First-principles data

Task: estimate the DFT-LDA result for hexagonal WC in P-6m2 (compare: elements).
Answer: volume in LDA 10.13 Å³ per atom and formation energy in LDA -0.254 eV per atom
In experiments on WC (P-6m2), the volume is 10.38 Å³/atom (300 K, diffraction) and the formation enthalpy is -41 kJ/mol (simple hexagonal metal sublattice, 298 K).

Task: estimate the DFT-LDA result for Co1 Sn6 Y2 in Cmmm (compare: mixture).
Answer: volume in LDA 22.65 Å³ per atom and formation energy in LDA -0.521 eV per atom

Task: estimate the DFT-LDA result for Nd4Mg3Co2 in P2/m (compare: elements) (remark: 4f levels left out).
Answer: volume in LDA 23.46 Å³ per atom and formation energy in LDA -0.108 eV per atom

Q: What does DFT-LDA give for Co5 Fe2 in C2/m (compare: elements)?
A: The volume in LDA is 10.40 Å³ per atom, the formation energy in LDA is 0.119 eV per atom and the largest moment on an atom in LDA is 2.52 μB.

Task: estimate the DFT-LDA result for Ti5NbC4 in C2/m (compare: mixture).
Answer: volume in LDA 11.75 Å³ per atom, formation energy in LDA -0.763 eV per atom and largest moment on an atom in LDA 0.00 μB

Q: What does DFT-LDA give for C2 Si1 V4 in Cmcm (compare: mixture)?
A: The volume in LDA is 10.43 Å³ per atom and the formation energy in LDA is -0.620 eV per atom.

Task: estimate the DFT-LDA result for Sb1 Se4 Te1 in P2/m (compare: mixture).
Answer: volume in LDA 25.20 Å³ per atom and formation energy in LDA -0.079 eV per atom

Q: What does DFT-LDA give for O8 Si1 Zr3 in I-42m (compare: elements)?
A: The volume in LDA is 10.36 Å³ per atom and the formation energy in LDA is -3.639 eV per atom.

Task: estimate the DFT-LDA result for Nb1 Rh5 Ti6 in Immm (compare: mixture).
Answer: volume in LDA 14.28 Å³ per atom and formation energy in LDA -0.697 eV per atom

Q: What does DFT-LDA give for CaPdSi in P21/c (compare: mixture)?
A: The volume in LDA is 18.42 Å³ per atom and the formation energy in LDA is -0.861 eV per atom.

Q: What does DFT-LDA give for ScTi15N8 in Imm2 (compare: mixture)?
A: The volume in LDA is 11.90 Å³ per atom and the formation energy in LDA is -1.592 eV per atom.

Q: What does DFT-LDA give for Heusler Au2ZrIn (compare: mixture)?
A: The volume in LDA is 18.48 Å³ per atom and the formation energy in LDA is -0.525 eV per atom.
As measured, Au2ZrIn (Fm-3m) has a volume of 19.05 Å³/atom (diffraction).

Q: What does DFT-LDA give for Ti1 W3 in Fm-3m (compare: mixture)?
A: The volume in LDA is 15.17 Å³ per atom and the formation energy in LDA is -0.090 eV per atom.

Task: estimate the DFT-LDA result for Ge3 La1 V1 in P63/mmc (compare: elements).
Answer: volume in LDA 18.26 Å³ per atom, formation energy in LDA -0.645 eV per atom and largest moment on an atom in LDA 0.00 μB

Task: estimate the DFT-LDA result for hcp iron (compare: elements).
Answer: volume in LDA 9.54 Å³ per atom, formation energy in LDA 0.000 eV per atom and largest moment on an atom in LDA 0.00 μB
Measurements on Fe (Im-3m) find a volume of 11.84 Å³/atom (diffraction).

Q: What does DFT-LDA give for NiAs-type PtSn in P63/mmc (compare: elements)?
A: The volume in LDA is 19.60 Å³ per atom and the formation energy in LDA is -0.597 eV per atom.
Measurements on it find a volume of 19.78 Å³/atom (diffraction) and a formation enthalpy of -117.2 kJ/mol, or -0.6071 eV/atom (298 K, direct calorimetry).

Q: What does DFT-LDA give for Sc5 Se6 in C2/m (compare: mixture)?
A: The volume in LDA is 20.25 Å³ per atom and the formation energy in LDA is -1.819 eV per atom.

Task: estimate the DFT-LDA result for Ge4 Ti5 in Pnma (compare: mixture).
Answer: volume in LDA 15.17 Å³ per atom and formation energy in LDA -0.783 eV per atom

Task: estimate the DFT-LDA result for Li1 Pt7 in Fm-3m (compare: mixture).
Answer: volume in LDA 14.27 Å³ per atom and formation energy in LDA -0.260 eV per atom
As measured, Li1 Pt7 (Fm-3m) has a volume of 14.41 Å³/atom (diffraction).

Q: What does DFT-LDA give for VTe4 in P4/mcc (compare: elements)?
A: The volume in LDA is 26.42 Å³ per atom, the formation energy in LDA is -0.185 eV per atom and the largest moment on an atom in LDA is 0.00 μB.

Q: What does DFT-LDA give for Ag1 Ba1 Li3 in P21/m (compare: mixture)?
A: The volume in LDA is 24.55 Å³ per atom, the formation energy in LDA is -0.083 eV per atom and the largest moment on an atom in LDA is 0.00 μB.

Q: What does DFT-LDA give for Ni8Si in I4/mmm (compare: mixture)?
A: The volume in LDA is 10.02 Å³ per atom, the formation energy in LDA is -0.229 eV per atom and the largest moment on an atom in LDA is 0.26 μB.

Task: estimate the DFT-LDA result for As1 Te2 Ti2 in R-3m (compare: mixture).
Answer: volume in LDA 21.25 Å³ per atom and formation energy in LDA -0.851 eV per atom

Q: What does DFT-LDA give for Cu2 O11 Ta4 in C2/c (compare: mixture)?
A: The volume in LDA is 11.93 Å³ per atom and the formation energy in LDA is -2.673 eV per atom.

Task: estimate the DFT-LDA result for Ge2 Ni4 Sc1 in P42/mnm (compare: elements).
Answer: volume in LDA 12.61 Å³ per atom and formation energy in LDA -0.577 eV per atom

Task: estimate the DFT-LDA result for Ga2 Ge2 O8 Sr1 in C2/c (compare: structure).
Answer: volume in LDA 14.47 Å³ per atom and formation energy in LDA -2.264 eV per atom
In the lab, Ga2 Ge2 O8 Sr1 (P21/c) shows a volume of 14.68 Å³/atom (diffraction).

Task: estimate the DFT-LDA result for FeCo4 in I4/m (compare: elements).
Answer: volume in LDA 10.35 Å³ per atom, formation energy in LDA 0.126 eV per atom and largest moment on an atom in LDA 2.51 μB

Q: What does DFT-LDA give for CaIrCu in Imma (compare: mixture)?
A: The volume in LDA is 16.14 Å³ per atom, the formation energy in LDA is -0.355 eV per atom and the largest moment on an atom in LDA is 0.00 μB.

Q: What does DFT-LDA give for MgZn2-type KAg2 (compare: elements)?
A: The volume in LDA is 21.79 Å³ per atom and the formation energy in LDA is 0.022 eV per atom.

Q: What does DFT-LDA give for Al2 Co3 Si1 in P4/mmm (compare: elements)?
A: The volume in LDA is 10.65 Å³ per atom, the formation energy in LDA is -0.679 eV per atom and the largest moment on an atom in LDA is 0.31 μB.

Q: What does DFT-LDA give for C2 Ga1 V4 in Cmcm (compare: mixture)?
A: The volume in LDA is 10.72 Å³ per atom, the formation energy in LDA is -0.524 eV per atom and the largest moment on an atom in LDA is 0.00 μB.

Q: What does DFT-LDA give for Sc6Zr2O in C2/m (compare: mixture)?
A: The volume in LDA is 19.52 Å³ per atom, the formation energy in LDA is -0.724 eV per atom and the largest moment on an atom in LDA is 0.00 μB.